{"compound": "Cs2PbZnF6", "space_group": "Fm-3m", "method": "DFT (r2SCAN)", "mh* (harmonic average over directions) [mₑ]": 0.874}
{"compound": "MoP", "space_group": "P-6m2", "system": "+1.5% shear strain between [11-20] and [1-100]", "experimental value": "unstrained MoP (P-6m2): highest zone-centre phonon = 409 cm⁻¹ (single crystal, Raman at room temperature)", "method": "hybrid DFT (HSE06)", "remark": "without LO-TO splitting", "highest optical phonon frequency at Γ [cm-1]": 424}
{"compound": "CIN", "space_group": "R3m", "system": "at 1 GPa", "method": "r²SCAN+D3(BJ)", "theoretical minimum direct band gap [eV]": 4.644}
{"compound": "MgCdZn2Te2S2", "space_group": "P2", "method": "DFT (PBEsol)", "remark": "doubtful", "average electronic part of the relative permittivity": 7.088, "long-wavelength refractive index n∞ averaged over polarisation directions": 2.662}
{"compound": "Ag2CoAl3", "space_group": "P4/mmm", "system": "on the lattice of Ir2CoAl3", "method": "hybrid DFT (HSE06)", "lowest Γ-point phonon frequency excluding acoustic modes (imaginary reported as negative) [cm-1]": 99.11}
{"compound": "ScAsO4", "space_group": "P21/c", "method": "WC", "me* [mₑ]": 0.50}
{"compound": "KCaBN2", "space_group": "I-4m2", "method": "DFT-LDA", "formation energy per atom [eV atom⁻¹]": -0.9}
{"compound": "HfNb3CN3", "space_group": "Pm-3m", "method": "DFT-LDA", "formation energy per atom [eV atom⁻¹]": -1.4}